Crystal; Space group; Case; Method; Remark; Result; experimental value
Mn2AlGe; P4/mmm; -; DFT-r2SCAN; -; formation energy -0.2 eV atom⁻¹; -
BiNbReO6; Pc; transition: Néel; HSE06 fit to orders; -; "T_N^MF (HSE06, energy mapping) 349 K; HSE06 Weiss constant from a fit to ordered spin states -606 K; magnon bandwidth W from a fit to HSE06 energies of magnetic configurations 69 meV; HSE06 magnon velocity vm by the energy-mapping method 44.0 km/s"; -
monoclinic Bi₂Zn₂Mn₃In₄Te₈; C2; -; r²SCAN+rVV10; -; net spin moment 0.0 Bohr magnetons per atom; -
SrNi2As2; I4/mmm; -; DFT-r2SCAN; -; "volumetric mass density 6.46 g/cm^3; decomposition energy ΔEd (compound minus competing phases) -10 meV per atom; cohesive energy per atom 4.10 eV atom⁻¹; Fermi-level density of states 0.63 per eV per atom"; -
monoclinic Na₂AgCr₂O₈; C2/m; -; r²SCAN+U; -; "largest local moment 0.42 μ_B; saturation magnetic polarisation Js 0.00 T; energy by which FM order is favored over the best competing order -10 meV per magnetic atom"; -
orthorhombic CoGaNbO₆; Pnc2; -; r²SCAN+U; -; volume 10 Å^3/atom; -
Ba2Fe3O6(O2); C2; (31-1) surface; r²SCAN+U; perhaps lowered by a distortion; specific surface energy 0.8 J m⁻²; -
hexagonal Mn₅Ge₃C; P6₃/mcm; -; DFT-r2SCAN; -; "volumetric mass density 7.46 g/cm^3; decomposition energy ΔEd (compound minus competing phases) 93 meV per atom; cohesive energy per atom 4.01 eV atom⁻¹; Fermi-level density of states 0.36 per eV per atom"; -
SnMoO3; P21/c; -; r²SCAN+rVV10; -; volume 16 Å^3/atom; -
Pd2SnS12; P1; -; r²SCAN+rVV10, harmonic; -; "min ω_opt(Γ) (r2SCAN, < 0 if imaginary) 27 cm^-1; largest vibrational wavenumber at the Brillouin-zone centre (r2SCAN, LO shift omitted) 479 cm^-1; min. cell-doubling phonon freq. (r2SCAN, imaginary as negative) 11 cm^-1; r2SCAN imaginary soft-mode frequency (most negative value, 0 if none) 0 cm^-1; maximum phonon frequency (r2SCAN) 484 cm^-1; average phonon frequency (r2SCAN) 237 cm^-1"; -
triclinic AcBN₂; P1̄; -; r²SCAN+rVV10; -; "volumetric mass density 8.00 g/cm^3; decomposition energy ΔEd (compound minus competing phases) -18 meV per atom; cohesive energy per atom 6.49 eV atom⁻¹"; -
tetragonal Ti₂RuAl; P4/mmm; -; DFT-PBEsol; -; "volumetric mass density 6.24 g/cm^3; decomposition energy ΔEd (compound minus competing phases) 83 meV per atom; Fermi-level density of states 1.09 per eV per atom"; -
tetragonal LiOH(001) surface; P4/nmm; -; DFT-r2SCAN; -; E_vac − E_VBM 5.3 eV; -
orthorhombic V₂O₅; Pnma; -; DFT-HSE06; -; calculated band gap 3.6 eV; V2O5 (orthorhombic Pmmn): optical gap 2.08 eV (powder, 300 K, UV-vis diffuse reflectance)
TiO2-II; Pbcn; -; DFT-HSE06; -; calculated Eg^dir 4.25 eV; TiO2 (anatase, I41/amd): smallest direct gap 3.5 eV
triclinic AuRuO₂; P1̄; -; DFT-r2SCAN; -; net spin moment 0.0 Bohr magnetons per atom; -
trigonal BiCuInSe₄; P3m1; -; r²SCAN+rVV10; -; volume 25 Å^3/atom; -
Co3NiAlSi3; P1; (21-1) surface, no spin; DFT-r2SCAN; -; specific surface energy 2.1 J m⁻²; -
trigonal Ni₂ZrS₄; P3m1; -; r²SCAN+rVV10; -; formation energy -1.0 eV atom⁻¹; -
monoclinic MnFeHfN₃; Pm; -; DFT-r2SCAN; -; formation energy -0.9 eV atom⁻¹; -
monoclinic CuAuCrO₅; P2₁/m; -; r²SCAN+U; -; "largest local moment 0.85 μ_B; saturation magnetic polarisation Js 0.00 T; energy by which FM order is favored over the best competing order -12 meV per magnetic atom"; -
Cu8Mg3O16; P-4; -; DFT-r2SCAN; -; calculated band gap 0.0 eV; -
monoclinic ZnRh₂SiS₆; P2₁; -; r²SCAN+rVV10; -; net spin moment 0.0 Bohr magnetons per atom; -
tetragonal Li₂Ni₅MnO₈; P4₁22; -; r²SCANh; -; calculated band gap 2.0 eV; -